Calculations on CaZrO2I2 (space group P4mm) with DFT-LDA yield a conduction-band effective mass of 0.71 m0. Calculations on Mg2CdZnO4 (space group Pm) (-1% biaxial strain in the (001) plane) with DFT (PBEsol) yield a lowest optical phonon frequency at Γ (imaginary shown as negative) of 71.04 1/cm. Calculations on columbite O2Ti with revPBE yield an average volume per atom of 10.7 Å^3/atom. As measured, O2Ti (P42/mnm) has a volume of 10.41 Å³/atom (diffraction). With MACE-MPA-0+D3(BJ) (machine-learned potential), we obtain for Mg2O7Zn5 (space group R3m, #160) (+1% (10-10) biaxial strain) an E_strained − E_unstrained of 1.429 meV/atom and a mean biaxial stress (tension positive) of 1.890 GPa. With DFT (PBE), we obtain for Al2BiLaO6 (space group R32, #155) a computed band gap of 2.70 eV. With r2SCAN meta-GGA, we obtain for AsGa6P5 (space group P3m1, #156) ([0001]–[1-100] shear strain: +2.25%) a mean distance to the closest neighbouring atom of 2.366 Å, a shortest Ga–neighbor distance in the first coordination shell of 2.360 Å and a longest Ga bond length in the first coordination shell of 2.453 Å. With rev-vdW-DF2, we obtain for GeSb2Se2Te2 (space group R3m, #160) (-1.6% (0001) biaxial strain) an E_strained − E_unstrained of 3.663 meV/atom and a mean biaxial stress (tension positive) of -1.294 GPa. Calculations on NbO4Zr (space group P-4m2, #115) (+1.2% (001) biaxial strain) with DFT (PBEsol) yield a lattice parameter a of 3.601 Å, a length of lattice vector c of 5.030 Å, a calculated density of 6.316 g/cm^3, a mean distance to the closest neighbouring atom of 2.070 Å, a shortest Zr–neighbor distance in the first coordination shell of 2.086 Å and a longest Zr bond length in the first coordination shell of 2.086 Å. With DFT-LDA, we obtain for CsKSnF6 (space group P3m1) (remark: doubtful) a directional harmonic mean hole mass ⟨1/m_h*⟩⁻¹ of 5.045 m0. Calculations on Cu19Mn2Rh7 (space group P4/mmm, #123) with DFT (PBE) yield a largest single-site spin moment (m_max) of 3.690 μB. Calculations on AlBIn2N4 (space group Cm, #8) with r2SCAN meta-GGA yield an average volume per atom of 11.5 Å^3/atom. With MACE-MPA-0 (machine-learned potential), we obtain for As2CoMnNa2 (space group P-4m2, #115) a lowest optical phonon frequency at Γ (imaginary shown as negative) of 85.55 1/cm. Calculations on Mg3S2Se (space group R3) with DFT (PBEsol) yield a conduction-band effective mass of 0.23 m0. With DFT-LDA, we obtain for AlLiO2 (space group P6_3/mmc, #194) an enthalpy of formation of -2.89 eV atom⁻¹. Measurements on AlLiO2 (P41212) find a formation enthalpy of -1190 kJ/mol, or -3.08 eV/atom (298 K, Kubaschewski's thermochemical tables). Calculations on Cl3NiRb (space group P6_3/mmc, #194) (-0.75% (0001) biaxial strain) with SevenNet-l3i5 (machine-learned potential) yield an E_strained − E_unstrained of 0.393 meV/atom and a mean biaxial stress (tension positive) of -0.330 GPa. With r2SCAN meta-GGA, we obtain for Co6Ge6Mg (space group P6/mmm, #191) an average volume per atom of 12.8 Å^3/atom. In the lab, it shows a volume of 13.27 Å³/atom (diffraction). Calculations on Ge2HfO8Si (space group P3, #143) with DFT (PBE) yield an enthalpy of formation of -2.19 eV atom⁻¹. With PBE+D3(BJ), we obtain for Sn2BrI3 (space group P3m1) a conduction-band effective mass of 0.39 m0. Calculations on ordered Ba0.5Sr0.5PbO3 (space group Imm2, #44) with DFT (PBEsol) yield a calculated density of 7.996 g/cm^3, a mean distance to the closest neighbouring atom of 2.250 Å, a lattice parameter a of 5.984 Å, a b of 8.446 Å, a length of lattice vector c of 6.043 Å and a mean distance d_avg of the 6 nearest atoms from the Pb site of 2.178 Å. Calculations on ordered In1.5Al0.5O3 (space group R3, #146) with SevenNet-0 (machine-learned potential) (remark: without LO-TO splitting) yield an ω_max(Γ) of 597 1/cm. With r2SCAN meta-GGA, we obtain for a nanosheet of Se2W a mean 2D Young's modulus of 124.8 N/m. Calculations on MoNbSe4 (space group P-6m2, #187) with PBE+D3(BJ) yield a calculated density of 6.849 g/cm^3, a mean distance to the closest neighbouring atom of 2.561 Å, a lattice parameter a of 3.349 Å, a length of lattice vector c of 12.60 Å and a mean distance d_avg of the 6 nearest atoms from the Nb site of 2.580 Å. With SevenNet-0 (machine-learned potential), we obtain for In5PAs4 (space group I-4) (+2% biaxial strain in the (001) plane) an average volume per atom of 29.4 Å^3/atom. With PBE+U, we obtain for Ca2O8PbV2 (space group R3m, #160) an enthalpy of formation of -2.65 eV atom⁻¹.